Ag9AuIn2 [P4/mmm], +2.4% biaxial strain in the (100) plane by DFT-PBEsol (remark: doubtful) → energy relative to the unstrained cell 6.455 meV/atom
C5NbTa3Ti [R3m], -3% uniaxial strain along [0001] by DFT (r2SCAN) → density of states within about 0.2 eV of the Fermi level 0.266 states/eV per atom
tantalum disilicide (TaSi2) [I4/mmm] by DFT (r2SCAN) (remark: without LO-TO splitting) → top optical phonon 349 cm-1
Sb2SiZn [P4/mmm], on the lattice of ZnSiBi2 by DFT (r2SCAN) (remark: doubtful) → mean Fermi velocity 9.328 10⁵ m/s
tungsten (W) by BLYP → calculated band gap 0.00 eV; vs measured: band gap 0 eV (a metal, no gap)
MoSSe3W [P3m1], +2% biaxial strain in the (0001) plane by GFN1-xTB (tight binding) → energy relative to the unstrained cell 8.457 meV/atom, mean in-plane stress, positive in tension 3.483 GPa
Pb5Se3Te2 [C2/m], -1.6% biaxial strain in the (0001) plane by r²SCAN0 → calculated smallest direct gap 1.620 eV
GeSi [I-4m2] by DFT-PBEsol → density 5.002 g/cm³, mean distance to the nearest neighbour 2.559 Å, lattice constant a 4.930 Å, lattice constant c 2.751 Å, mean distance from the Si site to its 6 nearest neighbours 2.623 Å